AlNi$_2$As (100) [Pmn2$_1$], 7.0 Å slab; DFT-PBEsol (remark: doubtful: it includes the strain energy of another functional's geometry); surface energy 1.66 J/m²
AlGa$_2$ScO$_6$ [R3]; DFT-PBEsol; shear modulus (Hill average) 95.29 GPa; Young's modulus (Hill average) 248.4 GPa; elastic constant C11 367.4 GPa; elastic constant C12 170.2 GPa; elastic constant C13 126.5 GPa; elastic constant C33 325.6 GPa
Al$_2$Sc$_3$N$_5$ [R$\bar{3}$m]; DFT-PBE; calculated widest gap near the Fermi level 0.441 eV; calculated gap between filled and empty levels 0.441 eV
GaAlAs2 [C2]; DFT-PBE; lattice constant a 12.87 Å; lattice constant b 5.747 Å; lattice constant c 8.140 Å; density 4.303 g/cm³; mean distance to the nearest neighbour 2.486 Å; β of the conventional cell 108.5 °
layered hexagonal AlN [P6$_3$/mmc]; DFT-PBEsol; calculated smallest direct gap 3.140 eV [measured: AlN (F-43m): smallest direct gap 5.93 eV (film, spectroscopic ellipsometry)]
hexagonal CdTe; DFT-PBEsol; lattice constant a 4.585 Å; lattice constant c 7.520 Å; density 5.822 g/cm³; mean distance to the nearest neighbour 2.811 Å; shortest distance between two atoms 2.811 Å [measured: a = 4.57, c = 7.47 Å (hexagonal), density 5.9 g/cm³ (wurtzite, 300 K)]
LiNaS$_2$ [P3m1]; revPBE; hole mass (harmonic mean over directions) 1.732 m_e
AlInCu (110) [Fmmm], 6.6 Å slab; DFT-PBE (remark: doubtful: it includes the strain energy of another functional's geometry); surface energy 0.87 J/m²
beta-GaSe [P63/mmc], sheet, 1 layer; HSE06@PBE; electron affinity 3.48 eV [measured: GaSe (phase not stated): electron affinity 3.35 eV]
ZrHfO$_4$ (010) [P2$_1$/m], 5.4 Å slab; DFT-PBE; ionization potential 5.52 eV
TiS$_3$ [P2$_1$/m], ultrathin sheet, 1 layer thick; optB88-vdW; ionization potential 5.68 eV
OsSbSe (010) [P2$_1$/c], 9.5 Å slab; DFT-PBE; work function 4.52 eV
MgNaAs (101) [P4/nmm], 11.2 Å slab; HSE06@PBE; calculated smallest direct gap 1.105 eV
GaTe, ultrathin sheet; DFT-PBE; lattice constant a 4.134 Å; mean distance to the nearest neighbour 2.588 Å; height between the outermost atoms 5.018 Å; mean distance from Te to its 3 nearest neighbours 2.705 Å
InSb, thin (110)-oriented layer, ≈9-Å-thick layer; hybrid DFT (HSE06); electron affinity 3.65 eV
Be$_2$K$_2$AsP (11$\bar{2}$0) [P$\bar{6}$m2], 7.6 Å slab; DFT-PBEsol; electron affinity 2.25 eV